crystal  symmetry  system  method  remark  top zone-centre optical mode [cm-1]  measured
orthorhombic Nb3Pt2V3  Pmm2, no. 25  -  MACE-MPA-0 (machine-learned potential)  without LO-TO splitting  269  -
rhombohedral SeTi3  R-3c, no. 167  -  DFT (LDA)  without LO-TO splitting  377  -
BaSi  Cmcm  -  MACE-MPA-0 (machine-learned potential)  without LO-TO splitting  289  -
tetragonal Al4CuTi  P4/mmm, no. 123  -  MACE-MPA-0 (machine-learned potential)  without LO-TO splitting  284  -
Au3ZnAl2  P4/mmm  -  GAM  without LO-TO splitting  271  -
CdAgPO4  I-4  -  r2SCAN+D3(BJ)  without LO-TO splitting  1013  -
trigonal HfSe2SnTe2  P-3m1, no. 164  -  HSE06+D3(BJ)  without LO-TO splitting  257  -
Ag3AuS2  R32  -  DFT (PBEsol)  without LO-TO splitting  344  -
Pd2PtSn  P4/mmm  -1.5% biaxial strain in the (001) plane  DFT (PBEsol)  without LO-TO splitting  213  -
rhombohedral Fe2ILiO6  R3, no. 146  -  DFT (r2SCAN)  without LO-TO splitting  662  -
rock-salt GaTe  Fm-3m  -3% uniaxial strain along [111], other dimensions held  DFT (PBEsol)  without LO-TO splitting  105  unstrained GaTe (C2/m): highest zone-centre phonon = 284 cm⁻¹ (Raman scattering)
trigonal C4Cr2HfSi  P3m1, no. 156  -  optPBE-vdW  without LO-TO splitting  695  -
FeSi-type AlPd  -  (001) plane strained biaxially by -1%  DFT (r2SCAN)  without LO-TO splitting  351  -
tetragonal Sb3Se2  I4/mmm, no. 139  -  rVV10  without LO-TO splitting  112  -
tetragonal AlAsIn2P2  I-4m2, no. 119  +1.6% biaxial strain parallel to (001), zero out-of-plane strain  DFT (r2SCAN)  without LO-TO splitting  385  -
orthorhombic HfSn2  Cmcm, no. 63  -  HISS  without LO-TO splitting  188  -